How well do first-principles methods describe InLiSn (F-43m)?

### Volume
| source | value | notes |
|---|---|---|
| experiment | 24.80 Å³/atom | diffraction |
| WC | 22.38 Å³/atom | calculated |
| r2SCAN meta-GGA | 22.8 Å³/atom | calculated |
| HSEsol | 21.94 Å³/atom | calculated |
| HSE06 hybrid DFT | 22.73 Å³/atom | calculated |
| r2SCAN+rVV10 | 22.49 Å³/atom | calculated |
| DFT (PBEsol) | 22.21 Å³/atom | calculated |
| OFR2 | 22.22 Å³/atom | calculated |
| PET-OMat-S (machine-learned potential) | 23.44 Å³/atom | calculated |

### Lattice constant a
| source | value | notes |
|---|---|---|
| experiment | 6.676 Å | MgAgAs type |
| r2SCAN meta-GGA | 6.492 Å | calculated |